{"compound": "Ca6BiPbN2", "space_group": "#225", "method": "DFT (r2SCAN)", "volume [Å³/atom]": 23.4}
{"compound": "LiInSe2", "space_group": "#123", "method": "DFT (PBE)", "near-Fermi-level density of states (DOS, window half-width ≈ 0.2 eV) [states/eV per atom]": 0.495, "average Fermi velocity [10⁵ m/s]": 2.894, "energy relative to the Pna21 phase [meV/atom]": 185.5}
{"compound": "PtCu", "space_group": "#221", "method": "DFT (LDA)", "heat of formation [eV per atom]": -0.10}
{"compound": "CaLaAlO4", "space_group": "#107", "method": "PBE0@PBE", "calculated energy gap [eV]": 5.67}
{"compound": "Al2B4N5P", "space_group": "#8", "method": "r2SCAN+rVV10", "min. Al–1NN distance [Å]": 1.743, "longest center-to-vertex distance in the Al coordination polyhedron [Å]": 1.849}
{"compound": "W2SSe2Te", "space_group": "P3m1", "method": "DFT (r2SCAN)", "calculated minimum direct energy gap [eV]": 0.852}
{"compound": "MoSSe", "space_group": "#187", "method": "GFN1-xTB (tight binding)", "remark": "doubtful: it relaxed to a cell whose proportions differ from the given one's by over 8%", "calculated energy gap [eV]": 0.54, "experiment": "MoSSe (P3m1): band gap = 1.96 eV (film, 1 layer, 13 K, scanning tunnelling spectroscopy)"}
{"compound": "ilmenite-type LiNbO3", "space_group": "#148", "system": "4 GPa", "method": "PET-OMAD-S (machine-learned potential)", "volume [Å³/atom]": 10.5, "experiment": "LiNbO3 (R-3) at ambient pressure: volume = 11.26 Å³/atom (diffraction)"}
{"compound": "ZrSi4C3Ge2", "space_group": "#156", "method": "vdW-DF-cx", "near-Fermi-level density of states (DOS, window half-width ≈ 0.2 eV) [states/eV per atom]": 0.280}
{"compound": "ScGa3C3", "space_group": "#194", "system": "at the lattice parameters of ScAl3C3", "method": "DFT (PBE)", "mean nearest-neighbour (NN) spacing [Å]": 2.077, "average first-shell bond length around the Ga site [Å]": 2.041}
{"compound": "B2 AuZn", "space_group": "Pm-3m", "method": "PET-OMat-S (machine-learned potential)", "volume [Å³/atom]": 16.2, "experiment": "volume = 15.58 Å³/atom (diffraction)"}
{"compound": "TcN", "space_group": "#194", "method": "r2SCAN+rVV10", "near-Fermi-level density of states (DOS, window half-width ≈ 0.2 eV) [states/eV per atom]": 0.592, "average Fermi velocity [10⁵ m/s]": 5.768}
{"compound": "ScMg2Se3F", "space_group": "P-6m2", "method": "PET-OMat-S (machine-learned potential)", "volume [Å³/atom]": 18.8}
{"compound": "rock-salt NaBr", "space_group": "Fm-3m", "system": "+1.5% biaxial strain in the (111) plane, other dimensions held", "method": "hybrid DFT (HSE06)", "calculated minimum direct energy gap [eV]": 5.069, "experiment": "unstrained NaBr (rock-salt, Fm-3m): band gap = 7.5 eV (approximate)"}
{"compound": "NaBiS2", "space_group": "#123", "method": "DFT (r2SCAN)", "volume [Å³/atom]": 22.8}
{"compound": "AuAgZn2", "space_group": "Fm-3m", "method": "DFT (PBEsol)", "remark": "without LO-TO splitting", "maximum zone-center phonon frequency (no LO-TO splitting) [cm-1]": 156}
{"compound": "Fe5Co4Pd", "space_group": "#123", "system": "(001)-plane biaxial strain: +1%", "method": "DFT (LDA)", "net magnetic moment μ [Bohr magnetons per atom]": 2.08}
{"compound": "NaLiH2S2", "space_group": "#49", "method": "DFT (PBE)", "heat of formation [eV per atom]": -0.72}
{"compound": "CeAu4Si2", "space_group": "#65", "system": "(100)-plane biaxial strain: -1.5%", "method": "SevenNet-l3i5 (machine-learned potential)", "volume [Å³/atom]": 18.8}
{"compound": "wurtzite ZnS", "space_group": "P63mc", "method": "DFT (PBE)", "me* [m_0]": 0.18, "experiment": "electron mass = 0.28 m_e (experimental value quoted from Madelung's 1992 compilation)"}
{"compound": "WO3", "space_group": "#221", "system": "(110)-plane biaxial strain: +0.75%", "method": "rVV10", "remark": "doubtful", "me* [m_0]": 0.25, "experiment": "unstrained WO3 (P21/c): electron mass = 0.9 m_e (298 K, approximate value)"}
{"compound": "Mg3MnO4", "space_group": "#221", "method": "rigid-ion Morse (force field)", "volume [Å³/atom]": 9.9}
{"compound": "Co2AgPd", "space_group": "#10", "method": "DFT (PBEsol)", "heat of formation [eV per atom]": 0.30}
{"compound": "SrCN2", "space_group": "R-3m", "method": "DFT (PBEsol)", "remark": "doubtful", "near-Fermi-level density of states (DOS, window half-width ≈ 0.2 eV) [states/eV per atom]": 0.146}
{"compound": "VN", "space_group": "P4/nmm", "system": "at 2 GPa", "method": "DFT (PBE)", "density of states at the Fermi energy [states/eV per atom]": 0.778, "average Fermi velocity [10⁵ m/s]": 4.479}
{"compound": "SrTlVF6", "space_group": "P-31c", "method": "PBE+U", "volume [Å³/atom]": 17.6}
{"compound": "CaSrSn2Se6", "space_group": "#44", "method": "DFT (r2SCAN)", "volume [Å³/atom]": 28.0}
{"compound": "rhombohedral BaTiO3", "space_group": "R3m", "system": "+2% biaxial strain in the (0001) plane, other dimensions held", "method": "DFT (PBE)", "mean nearest-neighbour (NN) spacing [Å]": 2.054, "min. Ti–1NN distance [Å]": 1.865, "longest center-to-vertex distance in the Ti coordination polyhedron [Å]": 1.865}
{"compound": "W3Mo5N8", "space_group": "#187", "system": "(0001)-plane biaxial strain: -2.25%", "method": "DFT (r2SCAN)", "strain perpendicular to the (0001) plane [%]": 1.288}
{"compound": "CdHgSSe", "space_group": "P3m1", "method": "DFT (PBE)", "remark": "doubtful", "elastic constant C44 [GPa]": 12.29, "ν (Hill average)": 0.363, "longitudinal acoustic velocity (polycrystalline average) [km s⁻¹]": 3.260, "shear sound speed (polycrystalline) [km s⁻¹]": 1.513, "Debye temperature from elastic wave velocities [K]": 166.2}
{"compound": "CrN", "space_group": "#139", "method": "LAK", "highest spin magnetic moment among all atomic sites [μB]": 2.660, "experiment": "CrN (orthorhombic, Pnma): ordered moment = 2.4 μB (for Cr)"}
{"compound": "SrO", "space_group": "#129", "method": "rigid-ion Morse (force field)", "remark": "doubtful: it relaxed to a cell whose proportions differ from the given one's by over 8%", "volume [Å³/atom]": 14.9, "experiment": "SrO (Fm-3m): volume = 17.19 Å³/atom (298 K, diffraction)"}